Computed values

| Crystal | Space group | System | Functional | Result | experiment |
|---|---|---|---|---|---|
| Cl2Pd | C2/m | - | r²SCAN+rVV10, harmonic | lowest optical phonon at Γ (negative if imaginary) by r2SCAN 66 cm⁻¹; highest phonon at Γ without the LO shift by r2SCAN 326 cm⁻¹; lowest phonon among the waves that double the cell (negative if imaginary) by r2SCAN -17 cm⁻¹; most imaginary phonon (negative, or 0 if there is none) by r2SCAN -17 cm⁻¹; top of the phonon spectrum by r2SCAN 358 cm⁻¹ | - |
| Pd3Rb2S4 | Fmmm | element: Rb | r²SCAN, harmonic | lowest optical phonon at Γ (negative if imaginary) by r2SCAN 54 cm⁻¹; highest phonon at Γ without the LO shift by r2SCAN 356 cm⁻¹; lowest phonon among the waves that double the cell (negative if imaginary) by r2SCAN 21 cm⁻¹; most imaginary phonon (negative, or 0 if there is none) by r2SCAN 0 cm⁻¹; top of the phonon spectrum by r2SCAN 356 cm⁻¹; mean phonon frequency by r2SCAN 174 cm⁻¹ | - |
| zinc-blende SeZn | - | - | r²SCAN, harmonic | lowest optical phonon at Γ (negative if imaginary) by r2SCAN 204 cm⁻¹; highest phonon at Γ without the LO shift by r2SCAN 204 cm⁻¹; lowest phonon among the waves that double the cell (negative if imaginary) by r2SCAN 55 cm⁻¹; most imaginary phonon (negative, or 0 if there is none) by r2SCAN 0 cm⁻¹; top of the phonon spectrum by r2SCAN 248 cm⁻¹; mean phonon frequency by r2SCAN 154 cm⁻¹ | highest zone-centre phonon = 205 cm⁻¹ (zinc blende, powder, 300 K, Raman scattering) |
| O12ScY7 | R-3 | - | r²SCAN, harmonic | lowest optical phonon at Γ (negative if imaginary) by r2SCAN 106 cm⁻¹; highest phonon at Γ without the LO shift by r2SCAN 615 cm⁻¹; lowest phonon among the waves that double the cell (negative if imaginary) by r2SCAN 72 cm⁻¹; most imaginary phonon (negative, or 0 if there is none) by r2SCAN 0 cm⁻¹; top of the phonon spectrum by r2SCAN 647 cm⁻¹; mean phonon frequency by r2SCAN 327 cm⁻¹ | - |
| Li2NiH6 | Fm-3m | - | r²SCAN, harmonic | lowest optical phonon at Γ (negative if imaginary) by r2SCAN 214 cm⁻¹; highest phonon at Γ without the LO shift by r2SCAN 2063 cm⁻¹; lowest phonon among the waves that double the cell (negative if imaginary) by r2SCAN 103 cm⁻¹; most imaginary phonon (negative, or 0 if there is none) by r2SCAN 0 cm⁻¹; top of the phonon spectrum by r2SCAN 2077 cm⁻¹; mean phonon frequency by r2SCAN 824 cm⁻¹ | - |
| S4TaTl3 | I-43m | - | r²SCAN, harmonic | lowest optical phonon at Γ (negative if imaginary) by r2SCAN 25 cm⁻¹; highest phonon at Γ without the LO shift by r2SCAN 428 cm⁻¹; lowest phonon among the waves that double the cell (negative if imaginary) by r2SCAN -8 cm⁻¹; most imaginary phonon (negative, or 0 if there is none) by r2SCAN -8 cm⁻¹; top of the phonon spectrum by r2SCAN 429 cm⁻¹ | - |